{"compound": "Hf2IrGa3", "space_group": "R-3m, #166", "method": "r2SCAN meta-GGA", "computed band gap [eV]": 0.00}
{"compound": "Sc2MnGe2", "space_group": "P4/mbm, #127", "method": "PET-OMat-S (machine-learned potential)", "remark": "not the ground state", "lowest optical phonon at the zone centre (negative if imaginary) [cm⁻¹]": 95.14}
{"compound": "Zr3Nb2CN4", "space_group": "Cm, #8", "system": "niobium-site tungsten (next to 3 C and 3 N), on 1 of 6 sublattice sites", "method": "r2SCAN+SOC", "substitution energy [eV]": 1.94}
{"compound": "ZrO2", "space_group": "C2/m, #12", "method": "HSE06 hybrid DFT", "volume [Å³ per atom]": 14.7, "experimental value": "ZrO2 (P21/c): volume 11.73 Å³/atom (298 K, diffraction)"}